| Formula | Symmetry | Functional | Result | experimental value |
|---|---|---|---|---|
| La3Ga5SnO14 | P321 | HSE06 hybrid DFT | least vertical distance from the electrons' band to the next, near its edge, in HSE06, up to 5 eV 1.52 eV | - |
| B-Nb2O5 | C2/c | r2SCAN meta-GGA | volume 12.1 Å³ per atom | volume = 11.91 Å³/atom (diffraction) |